Calculated properties

crystal & symmetry & case & theory & remark & result & expt. \\
\hline
Mn3Fe2IrPt4 & P4/mmm & - & GGA-PBE & - & enthalpy of formation -0.34 eV per atom & - \\
La3BiO4Cl4 & Amm2 & - & r2SCAN+rVV10 & - & enthalpy of formation -3.07 eV per atom & - \\
Lu2Pd2ZnGa & P-62m & - & r²SCAN & - & enthalpy of formation -0.83 eV per atom & - \\
PdGeF6 & R-3 & - & r²SCAN & - & maximum local magnetic moment 1.47 μB; net magnetization 0.00 T; energy change from FM to the most stable non-FM ordering -3 meV per magnetic atom & - \\
trigonal Li2ZrF6 & - & - & GGA-PBE & - & crystal density 3.49 g cm⁻³; decomposition energy (negative if stable) -18 meV per atom; cohesive energy 5.24 eV per atom & - \\
NbNiGa & Cmcm & - & r²SCAN & - & crystal density 8.80 g cm⁻³; cohesive energy 5.06 eV per atom; DOS at the Fermi level 0.635 per eV per atom & - \\
LaNi4Pt & Cmmm & - & r²SCAN & - & net magnetization 0.29 μB/atom & - \\
V4WN5 & P-6m2 & - & GGA-PBE & - & crystal density 8.45 g cm⁻³; decomposition energy (negative if stable) 26 meV per atom; cohesive energy 6.61 eV per atom; DOS at the Fermi level 0.25 per eV per atom & - \\
A15 V3Rh & - & - & r²SCAN & - & crystal density 7.94 g cm⁻³; cohesive energy 5.23 eV per atom; DOS at the Fermi level 0.50 per eV per atom & - \\
NaMgF3 & Im-3 & - & r²SCAN & - & mean atomic volume 11.3 Å³/atom & NaMgF3 (Pnma): volume = 11.29 Å³/atom (diffraction) \\
Li2H4S3 & C2 & - & r²SCAN & - & enthalpy of formation -0.60 eV per atom & - \\
Li4CoTiO6 & C2/m & u: 7.4, double counting: following, kelvin: 600 & PBEsol+DMFT at 600 K with U = 7.4 eV, paramagnetic & - & DMFT gap in the paramagnetic phase 0.0 eV; maximum single-axis long-lived local moment of the paramagnetic phase from DMFT 1.0 μB; largest equal-time local moment ⟨m_z²⟩^(1/2) from dynamical mean-field theory (DMFT) 1.56 μB & - \\
MnTe & P21/m & - & r2SCAN+rVV10 & - & maximum local magnetic moment 4.27 μB; net magnetization 0.00 T; energy change from FM to the most stable non-FM ordering -283 meV per magnetic atom & MnTe (NiAs type, P63/mmc): ordered moment = 5 μB (for Mn) \\
CsSbO2 & C2/c & - & r2SCAN+rVV10 & - & net magnetization 0.00 μB/atom & - \\
Rb2PdS3 & C2/c & - & optB86b-vdW & - & enthalpy of formation -0.86 eV per atom & - \\
Na4CoS4 & P-421c & - & r²SCAN & - & maximum local magnetic moment 2.73 μB; net magnetization 0.00 T & - \\
Rb2Ba2GaBi3 & Pm & - & r²SCAN & - & mean atomic volume 43.9 Å³/atom & - \\
BaPt3ZnAl4 & Cmcm & - & r2SCAN+rVV10 & - & mean atomic volume 18.9 Å³/atom & - \\
Ruddlesden–Popper Sr2FeO3F & - & - & r²SCAN & - & net magnetization 0.00 μB/atom & - \\
Lu2BiInO6 & R3 & - & r2SCAN+U & - & mean atomic volume 14.0 Å³/atom & - \\
H2TeO4 & P21 & - & r2SCAN+rVV10 & - & mean atomic volume 9.2 Å³/atom & - \\
FeCr2Br6 & Pnnm & - & r2SCAN+U+rVV10 & - & net magnetization 0.44 μB/atom & - \\
ZrMoPd6 & I41/amd & - & r²SCAN & the magnetic order is undecided & net magnetization 0.00 μB/atom & - \\
CdFeO3 & R3 & - & r²SCAN & - & mean atomic volume 11.3 Å³/atom & - \\
WO3 & P4mm & - & r2SCAN+rVV10 & - & mean atomic volume 13.8 Å³/atom & WO3 (P21/c): volume = 13.24 Å³/atom (diffraction) \\
tetragonal TlInTe2 & - & - & GGA-PBE & - & crystal density 6.87 g cm⁻³; cohesive energy 2.66 eV per atom & - \\
monoclinic HfO2 & - & - & r2SCAN+rVV10 & - & net magnetization 0.00 μB/atom & - \\
SiO(SO4) & C2/c & - & HSE & - & calculated bandgap energy 7.49 eV & - \\
CdI2-type TiCl2 & - & start: r²SCAN & G0W0@r2SCAN & - & fundamental gap from single-shot GW on top of r²SCAN 1.98 eV; minimum direct quasiparticle gap within a single spin channel (G_0W_0, r²SCAN starting point) 2.16 eV; splitting between majority- and minority-spin conduction band minima in r²SCAN-based G0W0 0.00 eV; valence band edge spin splitting (G0W0 on r2SCAN) 0.00 eV & - \\
Zr2IBr3 & Cm & - & HSE & - & calculated bandgap energy 0.95 eV & - \\
Cs2SeO3 & P-3m1 & - & r2SCAN+rVV10 & - & mean atomic volume 24.3 Å³/atom & - \\
Rb2Tl(BF4)3 & Imm2 & - & GGA-PBE & - & calculated bandgap energy 6.55 eV & - \\